First-principles data

Q: What does optPBE-vdW give for a neutral missing Ga atom (next to 4 Ga, 6 Ti and 2 V) in Ga6Ti5V (space group Immm, no. 71) (36-atom simulation cell, with respect to the elemental phases) (remark: doubtful: it includes the strain energy of another functional's geometry)?
A: The defect formation energy is 2.07 eV.

Q: What does HSE06 give for Bi at the Al position in B8 aluminum arsenide (12.5% Bi-doped)?
A: The density of states within about 0.4 eV of the Fermi level is 0.152 states/eV per atom.

Task: estimate the LDA result for Cr2Nb2V3 (space group C2/m, no. 12).
Answer: density of states within about 0.4 eV of the Fermi level 1.199 states/eV per atom

Q: What does revTPSS give for MgSb2Sr2 (space group Cmc21, no. 36)?
A: The computed smallest direct gap is 1.170 eV.

Q: What does HLE16 give for InSiO3 (space group P-31m)?
A: The onset of strong absorption (10 per μm) is 4.005 eV, the reflectance at 589 nm is 8.674 %, the refractive index at 589 nm is 1.835, the extinction coefficient at 589 nm is 0.000, the refractive index at 193 nm is 1.924 and the extinction coefficient at 193 nm is 0.337.

Q: What does LDA give for a (1 1 0)-oriented Ag2Ba2Ca3 surface (space group C2/m, no. 12) (12.6-Å-thick slab) (remark: doubtful: it includes the strain energy of another functional's geometry)?
A: The surface energy is 0.60 J/m2.

Task: estimate the PET-OMat-S (machine-learned potential) result for I at the Te position in GaNaTe2 (space group I-42d, no. 122) (1 out of 16).
Answer: substitution energy 0.01 eV

Task: estimate the r2SCAN result for the (110) surface of Y2PdGe (space group P21/m) (10.0 Å film).
Answer: density of states within about 0.2 eV of the Fermi level 0.742 states/eV per atom

Q: What does TASK give for AgAu4In4Pd3 (space group P3m1, no. 156)?
A: The density of states within about 0.4 eV of the Fermi level is 0.302 states/eV per atom.

Q: What does LDA give for MoN2Zn (space group P63mc, no. 186)?
A: The computed gap between filled and empty levels is 0.000 eV.

Q: What does HSE12s give for CN2Zr3 (space group P-6m2, no. 187)?
A: The density of states within about 0.4 eV of the Fermi level is 0.219 states/eV per atom.

Q: What does rev-vdW-DF2 give for the (101) surface of Hf3Si2 (space group P4/mbm) (4.8 Å film) (remark: doubtful: it includes the strain energy of another functional's geometry)?
A: The surface energy is 2.60 J/m2.

Task: estimate the PBEsol result for the (001) surface of TlCO2H (space group Pnna) (8.7 Å film).
Answer: surface energy 0.23 J/m2

Q: What does PBEsol give for Cs2F6KNi (space group Fm-3m, no. 225) (remark: doubtful)?
A: The volume is 17.5 Å³/atom.

Task: estimate the MACE-MPA-0 (machine-learned potential) result for Li substituting for Ni in ScMnNi4 (space group F-43m) (1 in 16).
Answer: substitution energy 0.72 eV

Task: estimate the rMS-RPBEl result for IrNbTa2W (space group Fmm2, no. 42) (remark: doubtful: it includes the strain energy of another functional's geometry).
Answer: energy of mixing from Ta2W2Ir and Ta2Nb2Ir in the I4/mmm structure -27.30 meV/atom

Task: estimate the HSE06 result for a neutral Cu-on-Ga antisite (8-fold site) in CuGa3Ir4 (space group I4/mmm, no. 139) (32-site supercell).
Answer: density of states within about 0.4 eV of the Fermi level 0.287 states/eV per atom

Task: estimate the r2SCAN result for the (001) surface of Sc6Ru5Sn (space group Immm) (13.5 Å film).
Answer: mean distance to the nearest neighbour 2.736 Å, distance between the film's outermost nuclei 11.62 Å and shortest distance between two atoms 2.653 Å

Q: What does r2SCAN-L give for As4AuBa2Cu3 (space group P-4m2, no. 115)?
A: The density of states within about 0.4 eV of the Fermi level is 0.389 states/eV per atom.

Task: estimate the HSE06 result for the (100) surface of Pd7Cu5 (space group C2/m) (10.8 Å film).
Answer: density of states within about 0.2 eV of the Fermi level 0.433 states/eV per atom

Task: estimate the HSE06 result for CaSe8Y6 (space group Fm-3m, no. 225).
Answer: bulk modulus 71 GPa

Q: What does HSE06 give for Fe at the Ta position (site 2 of 2) in triclinic bismuth tantalate (12.5% Fe-doped)?
A: The computed widest gap near the Fermi level is 1.808 eV, the computed gap between filled and empty levels is 1.808 eV, the net spin moment of the cell is 3 μB and the largest spin moment on one atom is 2.561 μB.
In the lab, undoped BiTaO4 (P-1) shows a band gap of 3.06 eV (powder, UV-vis diffuse reflectance).

Q: What does r2SCAN+D3(BJ) give for ordered HfS0.5Te1.5 (space group C2/m, no. 12)?
A: The volume is 30.3 Å³/atom.

Task: estimate the r2SCAN+rVV10 result for Mn at the Ni position (site 1 of 2) in FeNi6Pd (space group P-6m2, no. 187) (1 out of 18) (remark: doubtful: it includes the strain energy of another functional's geometry).
Answer: substitution energy -0.59 eV

Task: estimate the LDA result for the (100) surface of Cs2PbBr4 (space group C2/m) (18.7 Å film) (remark: doubtful: it includes the strain energy of another functional's geometry).
Answer: surface energy 0.16 J/m2

Task: estimate the PBEsol result for a (1 0 1)-oriented AlCo4Ti5 surface (space group P4/mmm, no. 123) (8.5-Å-thick slab).
Answer: density of states within about 0.2 eV of the Fermi level 1.021 states/eV per atom, spin polarisation near the Fermi level 7.41 % and largest spin moment on one atom 0.756 μB

Q: What does PBEsol give for BaScZn2 (space group P4/mmm)?
A: The computed band gap is 0.00 eV.

Task: estimate the BLYP result for the (10-10) surface of BaRh2Sn (space group P63/mmc) (7.9 Å film) (remark: doubtful).
Answer: density of states within about 0.2 eV of the Fermi level 0.882 states/eV per atom

Q: What does PBEsol give for Rh at the Co position (site 5 of 6) in Co6Cu5Ru3 (space group P3m1, no. 156) (5.56% Rh-doped) (remark: doubtful: differences from other cells or methods may come from unequal k-meshes, smearings or other settings)?
A: The net spin moment of the cell is 18.36 μB.

Task: estimate the HSE06 result for a (1 0 0)-oriented BFe2Mn surface (space group I-4, no. 82) (8.3-Å-thick slab) (remark: doubtful: it includes the strain energy of another functional's geometry).
Answer: surface energy 2.03 J/m2

Q: What does LDA give for In at the Hg position in a sheet of BrF6HgP (25% In-doped)?
A: The computed widest gap near the Fermi level is 2.524 eV and the computed gap between filled and empty levels is 0.000 eV.

Task: estimate the PBEsol result for a (1 0 0)-oriented As4Ga2MgSi surface (space group I-42m, no. 121) (8.7-Å-thick slab).
Answer: surface energy 1.16 J/m2